First-principles data

formula  space group  case  method  remark  result  lab value
Ag2GeSTe2  No. 36  (100)-oriented surface, 13.0 Å thick film  HSEsol  -  E_vac − E_CBM 4.32 eV  -
Hf3ScGe4Sb4  I4mm  -  TM  doubtful  near-Fermi-level density of states (DOS, window half-width ≈ 0.4 eV) 0.395 states/eV per atom  -
Pd4Pt4Sn  No. 139  -  r2SCAN  -  near-Fermi-level density of states (DOS, window half-width ≈ 0.4 eV) 0.975 states/eV per atom; mixing enthalpy with respect to I4/mmm Pd8Sn and I4/mmm Pt8Sn 7.590 meV/atom  -
ZnCN2  No. 122  -  r2SCAN+D3(BJ)  -  V/N 12.8 Å3/atom  volume 13.16 Å³/atom (293 K, diffraction)
Sr2TeSeV4O16  No. 12  -  r2SCAN  doubtful: the cell and its end members may not have kept one structure  mixing enthalpy with respect to C2/m SrTeV2O8 and C2/m SrSeV2O8 2.689 meV/atom  -
Cr3Si-type Nb3Pt  -  Be at the Pt position (Be_Pt), sublattice concentration 1/8  r2SCAN+SOC  -  near-Fermi-level density of states (DOS, window half-width ≈ 0.4 eV) 0.916 states/eV per atom  -
La2Pt3HfGe4  No. 21  -  r2SCAN+SOC  -  near-Fermi-level density of states (DOS, window half-width ≈ 0.4 eV) 0.355 states/eV per atom  -
Pb2SnSSe2  No. 164  (11-20)-oriented surface, 8.5 Å thick film  SG4  -  E_vac − E_CBM 3.34 eV  -
In4Ga2Sb5P  No. 5  -  HSE06  -  near-Fermi-level density of states (DOS, window half-width ≈ 0.4 eV) 0.455 states/eV per atom; mixing enthalpy with respect to C2/m In2GaSb3 and C2/m In2GaP3 -0.082 meV/atom  -
Hf4ZrC2N3  No. 107  (110)-oriented surface, 9.1 Å thick film  PBEsol  -  vacuum work function 2.72 eV  -
La3W2N6  No. 139  (101)-oriented surface, 3.9 Å thick film  HSE06  -  vacuum work function 2.11 eV  -
InAl7N8  No. 8  neutral Al vacancy (V_Al) (site 4 of 5), cell size N_atoms = 32  r2SCAN  -  total spin moment per cell 3 μ_B; maximum spin magnetic moment on a single atom 0.613 μ_B  -
cubic antiperovskite Ca3GeO  -  Cl at the Ge position (Cl_Ge), sublattice concentration 1/8  HSE06  doubtful: the moment doesn't fit the electron count, so bands are partly filled on this k-mesh  calculated widest gap in the density of states around EF 0.398 eV; calculated electronic gap between occupied and empty levels 0.000 eV; total spin moment per cell 0.750 μ_B; maximum spin magnetic moment on a single atom 0.044 μ_B  undoped Ca3GeO (Imma): band gap 0.8 eV (powder, diffuse reflectance)
Co3Ni2O8  No. 12  -  vdW-DF  doubtful: it includes the strain energy of another functional's geometry  formation energy from the elements -1.07 eV/atom  -
LaCrS3  No. 62  (010)-oriented surface, 3.8 Å thick film  r2SCAN+rVV10  -  ionization potential 5.31 eV  -
AlN  No. 216  -  r2SCAN+D3(BJ)  -  calculated widest gap in the density of states around EF 3.947 eV; calculated electronic gap between occupied and empty levels 3.947 eV  band gap 5.34 eV (zinc blende, indirect)